DFT results

Formula & Symmetry & Case & Functional & Result & measured \\
\hline
Zn$_{3}$P$_{2}$O$_{8}$ & C2/c & -2.4% uniaxial strain along [001] & PBE & lattice constant a 8.370 Å; lattice constant b 5.712 Å; lattice constant c 15.24 Å; density 3.632 g/cm³; mean distance to the nearest neighbour 1.636 Å; shortest distance from P to its first shell of neighbours 1.530 Å & Zn3P2O8 (C2/c): a = 8.14, b = 5.63, c = 15.04 Å (on the paper's own axes); unstrained Zn3P2O8 (monoclinic, C2/c): density 3.83 g/cm³ \\
ordered W$_{0.25}$Mo$_{0.75}$Se$_{0.5}$Te$_{1.5}$ & P3m1 & - & rev-vdW-DF2 & lattice constant a 3.485 Å; lattice constant c 27.71 Å; density 7.950 g/cm³; mean distance to the nearest neighbour 2.677 Å & - \\
AlSiGeTaO$_{8}$ & I$\bar{4}$m2 & - & r2SCAN & lattice constant a 6.256 Å; lattice constant c 6.168 Å; density 6.006 g/cm³; mean distance to the nearest neighbour 1.727 Å; shortest distance from Ge to its first shell of neighbours 1.757 Å; longest distance from Ge to its first shell of neighbours 1.757 Å & - \\
simple cubic antimony & - & - & PBE & lattice constant a 3.107 Å; density 6.741 g/cm³; mean distance to the nearest neighbour 3.107 Å; shortest distance from Sb to its first shell of neighbours 3.107 Å; longest distance from Sb to its first shell of neighbours 3.107 Å & a = 3.16 Å (diffraction); Sb (rhombohedral, R-3m): density 6.7 g/cm³ (293 K) \\
ordered Ge$_{0.75}$Si$_{0.25}$ & P3m1 & -1.5% biaxial strain in the (0001) plane & PBEsol & lattice constant a 3.906 Å; lattice constant c 13.09 Å; density 4.725 g/cm³; mean distance to the nearest neighbour 2.404 Å; shortest distance from Ge to its first shell of neighbours 2.401 Å; longest distance from Ge to its first shell of neighbours 2.464 Å & - \\
ordered Ge$_{0.5}$Si$_{2}$Sn$_{0.5}$C$_{2}$ & P3m1 & -0.8% biaxial strain in the (11-20) plane & PBE & lattice constant a 3.291 Å; lattice constant c 14.07 Å; density 4.396 g/cm³; mean distance to the nearest neighbour 1.956 Å; shortest distance from Ge to its first shell of neighbours 2.297 Å; longest distance from Ge to its first shell of neighbours 2.398 Å & - \\
ZnS & P63mc & at 12 GPa & PBEsol & lattice constant a 3.637 Å; lattice constant c 11.95 Å; density 4.731 g/cm³; mean distance to the nearest neighbour 2.230 Å & ZnS (4H, P63mc) at ambient pressure: a = 3.82, c = 12.48 Å; ZnS (hexagonal, P63mc) at ambient pressure: density 4.09 g/cm³ \\
BaReO$_{3}$ & P6$_{3}$mc & - & PBEsol & lattice constant a 5.741 Å; lattice constant c 5.358 Å; density 8.068 g/cm³; mean distance to the nearest neighbour 2.156 Å; shortest distance from Re to its first shell of neighbours 2.009 Å; longest distance from Re to its first shell of neighbours 2.028 Å & - \\
AuCu$_{5}$Sn$_{4}$Bi$_{2}$ & Cm & -1.5% biaxial strain in the (001) plane & r2SCAN & lattice constant a 22.02 Å; lattice constant b 4.184 Å; lattice constant c 5.204 Å; density 9.751 g/cm³; mean distance to the nearest neighbour 2.647 Å; shortest distance from Au to its first shell of neighbours 2.595 Å & - \\
beta′-AgZn & - & - & PBE & lattice constant a 3.184 Å; density 8.914 g/cm³; mean distance to the nearest neighbour 2.757 Å; shortest distance from Ag to its first shell of neighbours 2.757 Å; longest distance from Ag to its first shell of neighbours 2.757 Å & a = 3.15 Å (β, CsCl type) \\
TiNb$_{2}$TaSi$_{4}$ & Pmm2 & +1% uniaxial strain along [100] & PBEsol & lattice constant a 3.384 Å; lattice constant b 7.737 Å; lattice constant c 4.678 Å; density 7.144 g/cm³; mean distance to the nearest neighbour 2.594 Å; shortest distance from Si to its first shell of neighbours 2.568 Å & - \\
beta′-NbRu & - & - & r2SCAN & lattice constant a 3.055 Å; lattice constant c 3.383 Å; density 10.21 g/cm³; mean distance to the nearest neighbour 2.743 Å & a = 3.053, c = 3.408 Å (diffraction) \\
Nb$_{4}$V$_{2}$BC$_{4}$ & C2/m & - & PBE & lattice constant a 5.457 Å; lattice constant b 9.252 Å; lattice constant c 5.461 Å; β of the conventional cell 110.2 ° & - \\
sodium lanthanum titanate & P4/mmm & - & PBEsol & lattice constant a 3.849 Å; lattice constant c 7.789 Å; density 5.090 g/cm³; mean distance to the nearest neighbour 2.075 Å & - \\
lanthanum gallate & Imma & +1.5% uniaxial strain along [001] & PBE & lattice constant a 5.530 Å; lattice constant b 7.811 Å; lattice constant c 5.682 Å; density 6.946 g/cm³; mean distance to the nearest neighbour 2.091 Å; shortest distance from La to its first shell of neighbours 2.405 Å & unstrained LaGaO3 (perovskite, Pnma): density 7.208 g/cm³ (from unit-cell volume) \\
MgZnSSe & P3m1 & - & LDA & lattice constant a 3.938 Å; lattice constant c 13.01 Å; density 3.816 g/cm³; mean distance to the nearest neighbour 2.377 Å & - \\